{"formula": "orthorhombic Al3NP2", "sg": "Imm2, #44", "xc": "SevenNet-0+D3(BJ) (machine-learned potential)", "Debye temperature (elastic) [K]": 470.5}
{"formula": "monoclinic Na2Li2SnO4", "sg": "C2/m, #12", "xc": "GGA-PBEsol", "Debye temperature (elastic) [K]": 486.2}
{"formula": "monoclinic dititanium trisulfide", "sg": "C2/m, #12", "xc": "r²SCAN", "Debye temperature (elastic) [K]": 519.6}
{"formula": "triclinic PdPtTe10", "sg": "P-1, #2", "xc": "PET-OMat-S (machine-learned potential)", "Debye temperature (elastic) [K]": 143.9}
{"formula": "orthorhombic MoWAl", "sg": "Fmm2, #42", "xc": "GGA-PBEsol", "Debye temperature (elastic) [K]": 386.3}
{"formula": "SiO2", "sg": "Pna21", "xc": "GGA-PBEsol", "Debye temperature (elastic) [K]": 489.5, "lab value": "SiO2 (phase not stated): Debye temperature = 586 K (single crystal)"}
{"formula": "rhombohedral cesium bromodichloride", "sg": "R-3m, #166", "xc": "GGA-PBEsol", "Debye temperature (elastic) [K]": 139.7}
{"formula": "tetragonal YZrIn", "sg": "I4mm, #107", "xc": "GGA-PBEsol", "Debye temperature (elastic) [K]": 264.2}
{"formula": "monoclinic HfSnO4", "sg": "P21/m, #11", "xc": "r²SCAN", "Debye temperature (elastic) [K]": 412.8}
{"formula": "orthorhombic ScCoIr2B2", "sg": "Cccm, #66", "xc": "PET-OMat-S (machine-learned potential)", "Debye temperature (elastic) [K]": 445.3}
{"formula": "monoclinic NaCu2Ag3Cl6", "sg": "C2, #5", "xc": "PET-OMat-S (machine-learned potential)", "Debye temperature (elastic) [K]": 129.1}
{"formula": "monoclinic calcium pyrovanadate", "sg": "C2/m, #12", "xc": "GGA-PBEsol", "Debye temperature (elastic) [K]": 431.4}
{"formula": "In3BP3As", "sg": "Amm2", "xc": "GGA-PBEsol", "Debye temperature (elastic) [K]": 318.6}
{"formula": "monoclinic ordered In0.5Ga1.5S2Te", "sg": "Cm, #8", "xc": "GGA-PBEsol", "Debye temperature (elastic) [K]": 213.1, "alloy formation enthalpy from the I41md parent compounds Ga2S2Te and In2S2Te [meV per atom]": 0.039}
{"formula": "monoclinic Li2GaScO4", "sg": "P2/m, #10", "xc": "HSE", "Debye temperature (elastic) [K]": 649.9}
{"formula": "CaB2ZrO6", "sg": "R-3c", "xc": "GGA-PBEsol", "Debye temperature (elastic) [K]": 522.4}
{"formula": "Y4As3N", "sg": "Pm-3m", "xc": "vdW-DF2", "Debye temperature (elastic) [K]": 375.4}
{"formula": "V3CN2", "sg": "Immm", "xc": "GGA-PBEsol", "Debye temperature (elastic) [K]": 883.8}
{"formula": "rhombohedral Y2SbSe", "sg": "R-3m, #166", "xc": "DFT-LDA", "Debye temperature (elastic) [K]": 308.6}
{"formula": "VWSb4", "sg": "Cm", "xc": "GGA-PBEsol", "Debye temperature (elastic) [K]": 324.6}
{"formula": "orthorhombic TaAsSe", "sg": "Pbcm, #57", "xc": "r²SCAN", "Debye temperature (elastic) [K]": 308.5}
{"formula": "orthorhombic ordered In0.2Ga0.4Al0.4As", "sg": "Imm2, #44", "xc": "PET-OMAD-S (machine-learned potential)", "Debye temperature (elastic) [K]": 303.7}
{"formula": "rhombohedral BaPt2Cd", "sg": "R-3m, #166", "xc": "HSE", "Debye temperature (elastic) [K]": 176.9}
{"formula": "orthorhombic LaSi5", "sg": "Immm, #71", "xc": "PET-OMAD-S (machine-learned potential)", "Debye temperature (elastic) [K]": 453.9}
{"formula": "BeSnPAs", "sg": "I212121", "xc": "HSE03", "Debye temperature (elastic) [K]": 396.8}
{"formula": "ZrRu2Zn", "sg": "P4/mmm", "xc": "BEEF-vdW", "Debye temperature (elastic) [K]": 357.3}
{"formula": "tetragonal TiFe4S4", "sg": "I4/m, #87", "xc": "PET-OMat-S (machine-learned potential)", "Debye temperature (elastic) [K]": 328.4}
{"formula": "trigonal ScGaAlN3", "sg": "P-3m1, #164", "xc": "GGA-PBEsol", "Debye temperature (elastic) [K]": 854.8}
{"formula": "monoclinic ordered Cd0.6Zn0.4Se0.8Te0.2", "sg": "Cm, #8", "xc": "MACE-MPA-0 (machine-learned potential)", "Debye temperature (elastic) [K]": 193.5}
{"formula": "orthorhombic Sr2Mg2HfScPd4", "sg": "C222, #21", "xc": "GGA-PBEsol", "Debye temperature (elastic) [K]": 224.8}
{"formula": "CaTl2Te4", "sg": "Cccm", "xc": "GGA-PBEsol", "Debye temperature (elastic) [K]": 136.7}
{"formula": "cubic TiIrGe", "sg": "F-43m, #216", "xc": "GGA-PBEsol", "Debye temperature (elastic) [K]": 269.6, "lab value": "TiIrGe (Pnma): Debye temperature = 399 K (polycrystal, calorimetric, T^3 term of low-temperature specific heat)"}